Within HSE, MgIrRhAl [F-43m] is found to have a calculated band gap of 0.0 eV.
Within HSE, HfAl3C3Si [No. 160] is found to have a calculated band gap of 0.0 eV.
Within mBJ, PbGeSi4N8 [No. 82] (+3% shear, axes [100] and [001]) is found to have a calculated band gap of 2.8 eV.
IrSnTe4 [No. 5] was studied in r²SCAN, where its calculated band gap equals 0.0 eV.
CdPb4S5 [No. 139] (+2% strain along [100], no Poisson relaxation) was studied in GW (G0W0@HSE06), where its calculated band gap equals 1.4 eV.
Within HSE, TiNbRh2Cu [No. 40] (using the TiNbCo2Cu cell parameters) is found to have a calculated band gap of 0.0 eV.
Within r²SCAN, La5LuAs6 [No. 12] is found to have a calculated band gap of 0.0 eV.
Measurements on unstrained Ga2PAs (alloy, F-43m) find a band gap of 2.0 eV (300 K). Ga2PAs [Cm] (+2% biaxial strain in the (010) plane) was studied in GGA-PBEsol, where its calculated band gap equals 0.7 eV.
Within r²SCAN, ordered In0.25Al0.75As0.25Sb0.75 [No. 38] is found to have a calculated band gap of 0.7 eV.
Within DD-r2SCANH, CsB3S5 [No. 1] is found to have a calculated band gap of 4.4 eV.
Within LDA, TiZrCN [No. 160] (-2.4% uniaxial strain parallel to [1-100]) is found to have a calculated band gap of 0.0 eV.
HfZrSi2C4 [P3m1] (+4.5% biaxial strain in the (0001) plane) was studied in r²SCAN, where its calculated band gap equals 1.4 eV.
Within AM05, Sc5PdAl4 [No. 123] is found to have a calculated band gap of 0.0 eV.
Within HSE12s, FeNi12Ag3 [No. 123] is found to have a calculated band gap of 0.0 eV.
Mg2Cu3SbO6 [No. 167] (under biaxial strain of -2.4% in the (10-10) plane) was studied in HSE, where its calculated band gap equals 2.7 eV.
Ca2Pt2In [C2/c] (+1% biaxial strain in the (100) plane) was studied in GGA-PBEsol, where its calculated band gap equals 0.0 eV.
C4H4N6S2 [No. 15] (under 4 GPa pressure) was studied in HSE06+D3(BJ), where its calculated band gap equals 4.8 eV.
When unstrained SnO2 (phase not stated) is measured, the band gap is 3.6 eV (macroscopic bulk). Within GGA-PBEsol, cubic SnO2 [No. 205] (+3.38% shear, axes [110] and [001]) is found to have a calculated band gap of 0.8 eV.
Within PBEsol+SOC, La4IrSeS2 [No. 10] is found to have a calculated band gap of 0.0 eV.
ordered Mg0.5Hg0.5Te [No. 31] (-1.5% uniaxial strain parallel to [010]) was studied in TPSSh, where its calculated band gap equals 1.3 eV.
In the lab, BN (phase not stated) shows a band gap of 5.9 eV (298 K). BN [Fmm2] was studied in HSE, where its calculated band gap equals 4.6 eV.
Fr2ZnCdAs2 [P-6m2] (+1.5% biaxial strain in the (0001) plane, other dimensions held) was studied in HSEsol+SOC (remark: doubtful: so small a gap may close between the k-points), where its calculated band gap equals 0.0 eV.
PbGe9 [No. 119] was studied in HSE, where its calculated band gap equals 0.0 eV.
In3GeBi [No. 11] was studied in HSE, where its calculated band gap equals 0.0 eV.
In experiments on unstrained W2B (I4/mcm), the band gap is 0 eV (a metal, no gap). Within HSE, W2B [No. 140] (+1.8% shear, axes [001] and [100]) is found to have a calculated band gap of 0.0 eV.
Within GGA-PBEsol, FeGaO4 [No. 109] is found to have a calculated band gap of 0.0 eV.
Within r²SCAN, CdSnSb2 [No. 43] is found to have a calculated band gap of 0.0 eV.
Within r²SCAN, Y6AsP4Bi [No. 12] (+1.6% strain along [001], no Poisson relaxation) is found to have a calculated band gap of 0.0 eV.
Experiment gives unstrained Cu2CdSnS4 (I-42m) a band gap of 1.37 eV. stannite Cu2CdSnS4 [No. 121] (+1% uniaxial strain parallel to [110]) was studied in AM05 (remark: doubtful: the gap is so narrow that the bands may be crossed or inverted), where its calculated band gap equals 0.1 eV.
Ag2AlBiO4 [No. 10] was studied in r²SCAN, where its calculated band gap equals 1.4 eV.
LaCu2BiO2Se2 [No. 35] was studied in HSE, where its calculated band gap equals 1.9 eV.
LaTaO4 [No. 88] (under 20 GPa pressure) was studied in LAK, where its calculated band gap equals 5.2 eV.